According to HSE06@PBE, a Va<sub>O</sub>[0] center (site 1 of 4) in Ge<sub>3</sub>SiO<sub>8</sub> (No. 5) (supercell size: 24 atoms) has a calculated maximum bandgap in the neighbourhood of the Fermi energy of 5.243 eV and a calculated energy gap between occupied and unoccupied states of 5.243 eV.
At the r2SCAN+D3(BJ)-ATM level, rhombohedral AlLaO<sub>3</sub> shows a cell volume per atom of 10.8 Å³ per atom. As measured, it has a volume of 11.05 Å³/atom (diffraction).
At the DFT (r2SCAN) level, a Cu<sub>Se</sub>[0] center in alpha-InCuSe<sub>2</sub> (32-atom cell, chemical potentials of the pure elements) (remark: doubtful: it includes the strain energy of another functional's geometry) shows an E<sub>form</sub> of 3.02 eV.
According to DFT-PBE, In2AlGaO6 (R3) (remark: doubtful: it includes the strain energy of another functional's geometry) has an enthalpy of mixing ΔH<sub>mix</sub> from the R32 end members InAlO<sub>3</sub> and InGaO<sub>3</sub> of -1.218 meV per atom.